Simulation summary

With Vashishta (force field), we obtain for low cristobalite (silicon dioxide) ((001) plane strained biaxially by +2.4%) a volume of 14.0 Å³ per atom. In the lab, unstrained SiO2 (P41212) shows a volume of 14.40 Å³/atom (338 K, diffraction).
Calculations on titania(B) ((001) plane strained biaxially by -3%) with DFT (LDA) yield a longest Ti bond length in the first coordination shell of 2.118 angstrom and a relative change in the (001) interplanar spacing of 2.760 %.
Calculations on Al2NAs (R3m) (lattice fixed to that of Al2NP) with DFT-PBE yield an average nearest-neighbor distance of 2.027 angstrom and a mean bond length between the As site and its 4 nearest neighbours of 2.329 angstrom.
With r2SCAN+D3(BJ), we obtain for BaSrSi4 (barium strontium silicide) (P2/m) (remark: doubtful: it includes the strain energy of another functional's geometry) an E_form of -0.43 eV per atom.
Calculations on PdNi3Si4 (palladium nickel silicide) (Pm) ((001) plane strained biaxially by +1.5%) with DFT-PBE yield an electronic density of states near the Fermi level (within about 0.2 eV) of 0.258 states/eV per atom.
Calculations on a free-standing 2D crystal of GeBi2Te4 (biaxially strained in plane by +1%) with HSEsol (remark: doubtful) yield a VBM depth below vacuum of 5.65 eV.
With PBE+D3(BJ), we obtain for WMoO4 (P-6m2) (-0.5% uniaxial strain along [1-100]) a volume of 11.4 Å³ per atom.
With DFT-PBE, we obtain for CaCu5 intermetallic (P6/mmm) ((11-20) plane strained biaxially by +0.5%) an electronic density of states near the Fermi level (within about 0.2 eV) of 0.425 states/eV per atom.
With MACE-MPA-0 (machine-learned potential), we obtain for AgTe3 (silver telluride) (Im-3m) (+1.5% [111] uniaxial strain) an energy difference ΔE with respect to the unstrained lattice of 0.641 meV atom⁻¹ and an applied uniaxial stress (σ > 0 for tension) of 0.480 GPa.
With PET-OMat-S (machine-learned potential), we obtain for PbSi5 (lead silicide) (P-1) (remark: without LO-TO splitting) a highest-frequency Γ mode without LO–TO splitting of 489 1/cm.
Calculations on orthorhombic perovskite scandium orthoaluminate with B3LYP yield a computed electronic band gap of 6.75 eV.
With PET-MAD-S 1.6 (machine-learned potential), we obtain for PtNi3Ga4 intermetallic (R3) ((0001) plane strained biaxially by +1%) a volume of 13.2 Å³ per atom.
Calculations on Cd4ZnTe5 (cadmium zinc telluride) (Cm) ((001) plane strained biaxially by -0.5%) with DFT-PBEsol yield an a-axis lattice constant of 14.89 angstrom, a lattice constant b of 4.487 angstrom, a length of lattice vector c of 11.08 angstrom, a mass density of 5.910 g/cm³, an average nearest-neighbor distance of 2.727 angstrom and a minimum first-shell coordination distance d_min of Zn of 2.625 angstrom.
Calculations on GaBN2 (P-6m2) with DFT-HSE06 yield a computed direct gap E_g,dir of 3.103 eV.
With LAK, we obtain for anti-K2NiF4-type Sr4Sb2O (remark: doubtful: it includes the strain energy of another functional's geometry) an E_form of -1.72 eV per atom.
With DFT-r2SCAN, we obtain for TaSbBr (P3m1) (remark: doubtful) an electronic density of states near the Fermi level (within about 0.2 eV) of 0.440 states/eV per atom.
With rigid-ion Morse (force field), we obtain for Ruddlesden-Popper Ba2SnO4 (I4/mmm) (-3.6% biaxial strain in the (001) plane, other dimensions held) a minimum optical phonon frequency ω_min at the Γ point (imaginary modes negative) of 91.66 1/cm.
Calculations on AlB2-type NbB2 (P6/mmm) with DFT-PBE yield a volume of 9.2 Å³ per atom.
With DFT-r2SCAN, we obtain for NiFe intermetallic (R-3m) an electronic density of states near the Fermi level (within about 0.2 eV) of 0.845 states/eV per atom, a mean carrier speed at the Fermi energy of 3.798 10⁵ m/s, a spin polarisation in the vicinity of the Fermi level of -68.74 % and a max. atomic spin moment m_s of 2.808 Bohr magnetons. In the lab, Fe0.5Ni0.5 (alloy, Fm-3m) shows an ordered moment of 2.6 μB (for Fe, neutron diffraction and magnetometry).
With PET-OMAD-S (machine-learned potential), we obtain for gamma-molybdenum monocarbide (P-6m2) (strained +0.75% in shear between [1-100] and [11-20]) (remark: without LO-TO splitting) a highest-frequency Γ mode without LO–TO splitting of 592 1/cm.
Calculations on Li2LaSn intermetallic (Fm-3m) with DFT-r2SCAN yield a volume of 21.8 Å³ per atom.
With MS2, we obtain for CuAsTe2 (P-4m2) an electronic density of states near the Fermi level (within about 0.2 eV) of 0.294 states/eV per atom and a mean carrier speed at the Fermi energy of 4.176 10⁵ m/s.
With DFT-PBE, we obtain for spinel copper cobalt sulfide ((001) plane strained biaxially by -0.8%) an electronic density of states near the Fermi level (within about 0.4 eV) of 0.482 states/eV per atom, an energy difference ΔE with respect to the unstrained lattice of 1.123 meV atom⁻¹ and a direction-averaged in-plane stress σ_ip (positive for tension) of -1.465 GPa.
Calculations on RuIr intermetallic (P3m1) with r2SCAN+rVV10 yield an electronic density of states near the Fermi level (within about 0.2 eV) of 0.831 states/eV per atom.
With DFT-PBEsol, we obtain for Pb2TiSnO6 (lead titanium tin oxide) (P4mm) an a-axis lattice constant of 3.990 angstrom, a length of lattice vector c of 8.159 angstrom, a mass density of 8.654 g/cm³, an average nearest-neighbor distance of 2.077 angstrom, a minimum first-shell coordination distance d_min of O of 1.821 angstrom and a longest O bond length in the first coordination shell of 2.105 angstrom.
With MACE-MPA-0 (machine-learned potential), we obtain for InGaS3 (indium gallium sulfide) (P63/mmc) a stiffness matrix element C44 of 33.15 GPa.
Calculations on CsLaSi4 (cesium lanthanum silicide) (Pmmm) with DFT-PBE yield an electronic density of states near the Fermi level (within about 0.2 eV) of 0.310 states/eV per atom.
Calculations on In3Al2P2As3 (R3m) with GFN1-xTB (tight binding) yield a volume of 24.5 Å³ per atom.
With optB88-vdW, we obtain for HfSe2 (hafnium(IV) selenide) (Fm-3m) (remark: doubtful) an electronic density of states near the Fermi level (within about 0.2 eV) of 0.271 states/eV per atom and a mean carrier speed at the Fermi energy of 4.954 10⁵ m/s.
Calculations on L12 Au3Ni with WC yield a mean carrier speed at the Fermi energy of 5.117 10⁵ m/s.
Calculations on MnPbSTe (R3m) with MACE-MPA-0 (machine-learned potential) (remark: not the ground state; doubtful: it relaxed to a cell whose proportions differ from the given one's by over 8%) yield a minimum optical phonon frequency ω_min at the Γ point (imaginary modes negative) of 26.45 1/cm.
With MACE-MPA-0 (machine-learned potential), we obtain for YCo3AlSi (yttrium cobalt aluminum silicide) (P63/mmc) (remark: without LO-TO splitting) a highest-frequency Γ mode without LO–TO splitting of 437 1/cm.